At the GGA-PBE level, a sheet of HfSnSe₂Te₂ shows a mean distance to the closest neighbouring atom of 2.770 Å, a vertical distance between the top and bottom atoms of 3.709 Å, a length of lattice vector a of 3.857 Å, a unit cell dimension b of 6.968 Å and a mean bond length between the Sn site and its 6 nearest neighbours of 2.850 Å.
At the GGA-PBEsol level, SrAg₃AuSb₂ (space group R3m, #160) shows a ΔHf of -0.3 eV per atom.
According to PET-OMat-S (machine-learned potential), SnGeSb₂Te₅ (space group Cm, #8) (ε_[001] = +2%, uniaxial) has an atomic volume of 34 Å3/atom.
According to GW (G0W0@PBE), rock-salt barium monotelluride (-4.5% strain along [111], no Poisson relaxation) has a calculated energy band gap of 2.3 eV.
According to GFN1-xTB (tight binding), carborundum (space group P6̄m2, #187) has a stiffness matrix element C33 of 17.20 GPa, a stiffness matrix element C44 of 0.53 GPa and a Poisson's ratio (Hill) of 0.308. Experiment gives SiC (α, P63mc) a Poisson's ratio of 0.19 (ceramic).
At the SevenNet-l3i5 (machine-learned potential) level, ordered Ge₁.₅Si₁.₅N₄ (space group C2, #5) shows a lowest zone-center optical phonon frequency (negative if imaginary) of 170.5 cm^-1.
At the GGA-PBEsol level, rock-salt zirconium(III) nitride (space group Fm3̄m, #225) (ε_[110] = -1%, uniaxial) shows a density of 7.479 g/cc, a mean distance to the closest neighbouring atom of 2.267 Å, a shortest center-to-vertex distance in the N coordination polyhedron of 2.267 Å, a maximum distance from N to its first-shell neighbors of 2.274 Å and an average lateral strain of 0.297 %. In experiments on unstrained ZrN (fcc, Fm-3m), the density is 7.09 g/cm³.
According to GGA-PBE, AuAgIn₆ (space group R3̄m, #166) has an atomic volume of 26 Å3/atom.
At the GGA-PBE level, a sheet of InGaSSe (biaxially strained in plane by +0.5%) shows an electron band mass of 0.20 mₑ.
According to MACE-MPA-0 (machine-learned potential), PbZrO₂Se (space group P4/mmm, #123) (under 5 GPa pressure) has a lowest zone-center optical phonon frequency (negative if imaginary) of -157.7 cm^-1.
At the GGA-PBEsol level, ordered Mg₀.₅Zn₀.₅O (space group P3m1, #156) (biaxially strained by -2% in the (101̄0) plane) (remark: doubtful) shows a hole effective mass mh* harmonically averaged over directions of 0.744 mₑ.
At the PW91 level, K₂NiO₂ (space group I4/mmm, #139) shows a lowest zone-center optical phonon frequency (negative if imaginary) of 86.24 cm^-1.
At the GGA-PBE level, Nowotny–Juza lithium zinc phosphide shows a hole effective mass mh* harmonically averaged over directions of 0.220 mₑ.
At the HSE level, Pb₃ZrTi₂O₉ (space group Pmm2, #25) ((001)-plane biaxial strain: +2%, cell clamped out of plane) shows a calculated direct gap Eg,dir of 3.644 eV.
According to GGA-PBEsol, ordered Cd₀.₅Hg₀.₅Te (space group R3m, #160) (ε_[11̄00] = -1.5%, uniaxial) has a calculated energy band gap of 0.0 eV.
According to r²SCAN, barium boride (space group Pm3̄m, #221) has an atomic volume of 11 Å3/atom. In the lab, BaB6 (Pm-3m) shows a volume of 11.11 Å³/atom (diffraction).
According to PW91, TiSi₂O₆ (space group C222, #21) has an atomic volume of 16 Å3/atom.
According to r²SCAN, VNbAs2Cl2 (space group P2/m) (+3% biaxial strain in the (010) plane) has a largest atomic spin magnetic moment of 1.952 μB.
According to LDA, CoNiAl₂ (space group P4/mmm, #123) ((100)-plane biaxial strain: +2.4%, cell clamped out of plane) has a calculated energy band gap of 0.0 eV.
At the GGA-PBEsol level, Hg₄S₂TeSe (space group P4̄m2, #115) ((110)-plane biaxial strain: +3.6%, cell clamped out of plane) shows a ΔE vs. the undeformed cell of 22.66 meV atom⁻¹ and an avg. in-plane stress (+ = tension) of 3.304 GPa.
According to LDA, ZrTiO4 (space group P-4m2) has a ΔHf of -3.5 eV per atom. Measurements on ZrTiO4 (alloy, Pbcn) find a formation enthalpy of -2024 kJ/mol, or -3.497 eV/atom (298 K, oxide-melt solution calorimetry).
According to GGA-PBE, Ba₂RuVO₆ (space group P4/mmm, #123) has a near-Fermi-level density of states (DOS, window half-width ≈ 0.2 eV) of 0.348 states/eV per atom and a largest atomic spin magnetic moment of 0.945 μB.
According to GGA-PBEsol, hafnium germanate (space group P4̄m2, #115) has an electron band mass of 0.25 mₑ.
At the r²SCAN level, In₂GaP₂Sb (space group Imm2, #44) shows an atomic volume of 27 Å3/atom.